First-principles data

We ran HSE12s on tetragonal BaAu2Sn2 intermetallic [I4/mmm, No. 139] (using the BaAu2Ga2 cell parameters) (remark: without LO-TO splitting) and found that its highest phonon wavenumber at q = 0 (without LO–TO splitting) is 177 cm⁻¹.

When orthorhombic HfV2Mo3 intermetallic [Cmmm, No. 65] is calculated with HSE, the computed band gap Eg is 0.00 eV.

When trigonal cobalt aluminum silicide Co2Al2Si [P-3m1, No. 164] is calculated with r2SCAN-L, the average volume per atom is 12.7 Å^3/atom.

When cubic TiVCr4 intermetallic [F-43m, No. 216] (using the TiTaCr4 cell parameters) is calculated with r²SCAN, the lowest zone-center optical phonon frequency (negative if imaginary) is 210.9 cm⁻¹.

We ran r²SCAN on hexagonal Ti3Nb3Ge2Si [P-62m, No. 189] and found that its mass density is 6.772 g/cm^3, its average nearest-neighbor distance is 2.598 angstrom, its lattice parameter a is 6.839 angstrom, its c is 3.606 angstrom and its Nb-site bond length averaged over the 11 nearest neighbours is 2.894 angstrom.

We ran r²SCAN on tetragonal Rb2TeO2F4 [I4/m, No. 87] and found that its lattice parameter a is 5.925 angstrom, its c is 9.803 angstrom, its mass density is 3.924 g/cm^3 and its average nearest-neighbor distance is 2.129 angstrom.

We ran HISS on La2Ni8SiGe [Immm] and found that its average volume per atom is 14.2 Å^3/atom.

We ran GGA-PBEsol on trigonal cerium zirconium palladium antimonide CeZrPd2Sb2 [P-3m1, No. 164] (remark: not the ground state; without LO-TO splitting) and found that its highest phonon wavenumber at q = 0 (without LO–TO splitting) is 187 cm⁻¹.

When cubic PdGa intermetallic [Pm-3m, No. 221] is calculated with MS-PBEl, the average volume per atom is 14.3 Å^3/atom. When PdGa (P213) is measured, the volume is 14.68 Å³/atom (295 K, diffraction).

We ran HSE on TiIrZnAl [F-43m] (-2% uniaxial strain along [111]) and found that its computed band gap Eg is 0.70 eV.

When rhombohedral VNa3S3Se [R3m, No. 160] is calculated with r²SCAN, the computed minimum vertical band gap is 2.256 eV.

We ran GGA-PBEsol on orthorhombic SnSi5C2 [Amm2, No. 38] and found that its bulk elastic modulus is 112 GPa.

When cubic ScCo2Pb intermetallic [Fm-3m, No. 225] is calculated with DFT-LDA, the average DOS within approximately ±0.2 eV of the Fermi level is 0.516 states/eV per atom, the mean Fermi speed is 3.443 10⁵ m/s, the near-EF spin polarization is 41.54 % and the maximum site-projected spin moment is 0.585 Bohr magnetons.

When trigonal lanthanum yttrium lutetium oxide LaY2LuO6 [P3m1, No. 156] (ε_biax = -1% in the (0001) plane) is calculated with DSH+SOC, the computed minimum vertical band gap is 6.977 eV.

When trigonal Ti2WS5Te [P3m1, No. 156] is calculated with rVV10, the net magnetic moment μ is 0.01 Bohr magnetons per atom.

We ran HSE on LaYO3 [R-3] and found that its average volume per atom is 16.0 Å^3/atom.